Calculated properties

Crystal	Symmetry	Case	Functional	Remark	Result	lab value
TaW	Cmmm	on the lattice of HfW	PBE	-	calculated electronic band gap 0.00 eV	-
PtCuAl4	Cmmm, no. 65	-	LAK	doubtful: it includes the strain energy of another functional's geometry	formation energy from the elements -0.33 eV atom⁻¹	-
ilmenite CdSnO3	R-3, no. 148	-1.5% biaxial strain in the (0001) plane	PBE	-	calculated electronic band gap 1.29 eV	unstrained CdSnO3 (ilmenite, R-3): band gap = 3.07 eV
LaYTa2O8	P2	+1% uniaxial strain along [010], other dimensions held	PBE	-	hole effective mass mh* harmonically averaged over directions 2.432 m₀	-
CdFe2O4	I41/amd	+3% shear strain between [110] and [001]	PBEsol	-	net magnetization 0.00 Bohr magnetons per atom	-
InGaTe2	-	sheet	revTPSS	doubtful	conduction band minimum below the vacuum level 4.03 eV	-
ZrSn4S10	P-3m1	-	PBE+D3(BJ)	-	hole effective mass mh* harmonically averaged over directions 0.997 m₀	-
antifluorite K2PtCl6	-	-	PBE	-	lowest q = 0 optical phonon frequency ν_opt (minus sign if imaginary) -26.86 cm-1; ε∞ (isotropic average) 3.152	-
W3VS8	Pmm2, no. 25	-1.6% uniaxial strain along [100]	PBE+D3(BJ)	-	lattice parameter a 3.101 Å; unit-cell edge length b 11.94 Å; unit-cell edge length c 5.482 Å; density 7.026 g/cc; average nearest-neighbor distance 2.375 Å; shortest bond length from V to its first coordination sphere 2.332 Å	-
YInAlN3	P21, no. 4	-	PBE	-	me* 0.37 m₀	-
NaMn2TlF7	Imm2	-	PBE+U	-	net magnetization 0.82 Bohr magnetons per atom	-
beta-Si3N4	P63/m	started as P63/m	LDA	-	calculated electronic band gap 4.08 eV	Si3N4 (amorphous): band gap = 5.0 eV (stoichiometric)
ordered Mg0.5Zn0.5O	P4/mmm, no. 123	-	vdW-DF-cx	-	formation energy from the elements -2.25 eV atom⁻¹	-
Sb2Se2Te	R3m	-1% biaxial strain in the (0001) plane	PET-OMat-S+D3(BJ) (machine-learned potential)	-	lowest q = 0 optical phonon frequency ν_opt (minus sign if imaginary) 49.07 cm-1	-
Li7AgO4	P-43m, no. 215	-	HSE06@PBE	-	calculated direct band gap 4.027 eV	-
scheelite-type NaO4I	I41/a, no. 88	+1.5% biaxial strain in the (001) plane	PBE	-	energy relative to the unstrained structure 0.713 meV/atom; direction-averaged in-plane stress σip (positive for tension) 0.642 GPa	-
EuFe2PAs	I4mm, no. 107	-1.6% uniaxial strain along [100]	r²SCAN+rVV10	-	largest local spin magnetic moment μ_spin 6.440 μ_B	-
ordered W0.5Mo0.5SeTe	P-6m2, no. 187	-	MACE-MPA-0+D3(BJ) (machine-learned potential)	-	formation energy from the elements -0.37 eV atom⁻¹	-
Li9Ge4	P63/mmc, no. 194	-	PBE	-	incompressibility 34 GPa	-
vacancy-ordered double perovskite Cs2MoCl6	-	-	PBE	-	density 3.222 g/cc; average nearest-neighbor distance 2.700 Å; lattice parameter a 10.58 Å; mean Mo-site bond distance (CN = 6) 2.400 Å	a = 10.212 Å (single crystal, 293 K, single-crystal X-ray diffraction)
ordered CdSe0.5Te0.5	P3m1, no. 156	-0.8% biaxial strain in the (0001) plane	PBEsol	-	volume per atom 30.6 Å³ per atom	-
HfPbSi2O8	Imm2, no. 44	at 5 GPa	revPBE	-	hole effective mass mh* harmonically averaged over directions 1.705 m₀	-
ordered InTe0.25Se0.25S0.5	P3m1, no. 156	-	MACE-MPA-0+D3(BJ) (machine-learned potential)	-	formation energy from the elements -0.46 eV atom⁻¹	-
Ga4Al2P3As3	Cm	+2% uniaxial strain along [010]	PBE	-	longest Ga–X distance (X = first-shell neighbor) 2.492 Å; average Poisson strain -0.440 %	-